Computed values

LDA run on PdS6Br2 (space group P-1, triclinic) (remark: doubtful: it includes the strain energy of another functional's geometry) finished: formation enthalpy = -0.30 eV atom⁻¹
PBEsol run on Ce2Co2SiGeH2 (space group P4mm, tetragonal) finished: unit-cell parameter a = 3.926 Å, c-axis length = 7.248 Å, mass density = 7.446 g/cm3, average nearest-neighbor distance = 2.318 Å
r2SCAN run on KRuO3 (space group R-3, rhombohedral) finished: N(E) within ~0.2 eV of EF = 0.479 states/eV per atom
SevenNet-0 (machine-learned potential) run on KTl3I4 (space group Cmmm) finished: volume = 45.7 Å3/atom
HSE06 run on Cs2BaCd2Te4 (space group C2/m) finished: volume = 42.7 Å3/atom
LDA run on TiSn2NbSe3S5 (space group Pm, monoclinic) finished: N(E) within ~0.4 eV of EF = 0.320 states/eV per atom
HSE06+D3 run on Xe (space group P63/mmc, hexagonal) finished: theoretical direct gap Eg,dir = 7.382 eV, hole effective mass (harmonic mean over directions) = 2.220 m_0 [experiment: Xe (solid, Fm-3m): band gap 9.33 eV]
r2SCAN run on Mg4Pt3Cd (space group P4/mmm, tetragonal) finished: volume = 16.5 Å3/atom
rVV10 run on C6F2N4S2 (space group P21/c), at 6 GPa finished: electron effective mass m* = 1.04 m_0
PET-OMAD-S (machine-learned potential) run on KTlAu2I4 (space group I222) finished: volume = 36.5 Å3/atom
HSE06+D3(BJ) run on C14H12N2Se4 (space group P-1, triclinic) (remark: doubtful: it includes the strain energy of another functional's geometry) finished: formation enthalpy = 0.09 eV atom⁻¹
PBEsol+U+SOC run on MnGe4S5 (space group I4, tetragonal) (remark: not the ground state; doubtful: the gap is so narrow that the bands may be inverted) finished: hole effective mass (harmonic mean over directions) = 0.227 m_0
MS2 run on CrMo2Si2C5 (space group P3m1) (remark: doubtful: it includes the strain energy of another functional's geometry) finished: formation enthalpy = 0.42 eV atom⁻¹
r2SCAN run on Heusler TiNi2Ga (space group Fm-3m) finished: volume = 12.4 Å3/atom [experiment: volume 12.71 Å³/atom (diffraction)]
r2SCAN run on CaRhPtSi2 (space group I-4m2) finished: mass density = 7.781 g/cm3, average nearest-neighbor distance = 2.564 Å, unit-cell parameter a = 4.079 Å, c-axis length = 10.11 Å, average distance from the Rh site to its 4 nearest neighbors = 2.421 Å
PET-OMAD-S (machine-learned potential) run on Hf2V3Rh (space group R-3m, rhombohedral), +1% isotropic strain within the (0001) plane finished: E_strain = 2.022 meV per atom, mean in-plane stress (negative in compression) = 1.952 GPa